Simulation summary

Compound  Symmetry  Case  Method  Result  lab value
TiNbWN3  No. 174  -  PBEsol  elastic constant C33 860.8 GPa; elastic constant C44 250.3 GPa; Poisson's ratio (Hill average) 0.206; longitudinal speed of sound in a polycrystal 8.240 km/s; transverse speed of sound in a polycrystal 5.014 km/s; elastic Debye temperature 765.6 K  -
TaIrSi  No. 216  -  WC  Poisson's ratio (Hill average) 0.329; longitudinal speed of sound in a polycrystal 5.149 km/s; transverse speed of sound in a polycrystal 2.599 km/s; elastic Debye temperature 336.2 K  -
ordered CaCd0.5Zn0.5O2  No. 121  -  HSE06  volume 15.6 Å³ per atom  -
Ba2YAg5S6  No. 12  (010) biaxial strain, ε = +1%  PET-MAD-S 1.6 (machine-learned potential)  energy relative to the unstrained cell 1.502 meV/atom; mean in-plane stress, positive in tension 1.014 GPa  -
Au2PdZn  No. 123  -  SOGGA  lowest optical phonon at the zone centre (negative if imaginary) 77.95 cm⁻¹  -
B20 manganese monogermanide  -  P = 15 GPa  WC  net moment 0.58 μB per atom  MnGe (cubic B20 (FeSi type), P213) at ambient pressure: saturation moment per atom = 1 μB (ceramic, high-field magnetisation)
Pb4SnS4Se  No. 166  under biaxial strain of +2% in the (0001) plane, other dimensions fixed  GAM  energy relative to the unstrained cell 6.819 meV/atom; mean in-plane stress, positive in tension 1.885 GPa  -
ZrCo2P2  No. 164  -  MACE-MPA-0 (machine-learned potential)  shear modulus (Hill average) 74.32 GPa; Young's modulus (Hill average) 191.6 GPa; elastic constant C11 227.6 GPa; elastic constant C12 112.6 GPa; elastic constant C13 104.0 GPa; elastic constant C33 270.2 GPa  -